DFT results

tetragonal MgNaBN2 [#119] by DFT-LDA -> one-third of the trace of the high-frequency dielectric tensor 3.080, static refractive index n(0) averaged over directions 1.755, extraordinary minus ordinary refractive index 0.232
chalcopyrite ZnSnAs2 [I-42d] by GW (G₀W₀@HSE06) -> computed smallest valence-to-conduction band gap at the same k-point 0.774 eV [experiment: band gap = 0.7 eV (polycrystal, thermal gap from Arrhenius slope of high-temperature conductivity)]
tetragonal ZnSc2GeN4 [#82], biaxial ε∥ = +2.4%, (110) plane by HISS -> computed smallest valence-to-conduction band gap at the same k-point 4.514 eV
CV2 [P-3m1] by DFT-LDA (remark: without LO-TO splitting) -> top zone-centre optical mode 716 cm^-1
Al2Ga2PAsSb2 [Amm2] by r²SCAN -> volume per atom 25.2 Å³ per atom
orthorhombic AsInO3 [#33] by r²SCAN -> frequency of the lowest Γ-point optical mode (negative values denote imaginary frequencies) 68.08 cm^-1, one-third of the trace of the high-frequency dielectric tensor 4.552, static refractive index n(0) averaged over directions 2.133
Zr2PbGeS6Se2 [Cm], -0.5% biaxial strain in the (100) plane by r2SCAN+D3(BJ) -> longest Zr–X distance (X = first-shell neighbor) 2.859 Å, perpendicular strain ε⊥ along the (100) normal 0.566 %
CuAu-ordered InCuS2 [#115] by WC (remark: without LO-TO splitting) -> top zone-centre optical mode 305 cm^-1 [experiment: InCuS2 (I-42d): highest zone-centre phonon = 328 cm⁻¹ (infrared spectroscopy)]
orthorhombic AlInN2 [#25] by GGA-PBEsol (remark: without LO-TO splitting) -> top zone-centre optical mode 731 cm^-1
hexagonal CaBaPH [#186] by TASK (remark: doubtful) -> hole effective mass (harmonic mean over directions) 1.934 m_0
YbMn2Sb2 [P-3m1] by r²SCAN (remark: not the ground state) -> ΔEf -0.55 eV per atom
tetragonal Bi3O4Cl [#123] by CAM-B3LYP -> computed smallest valence-to-conduction band gap at the same k-point 5.321 eV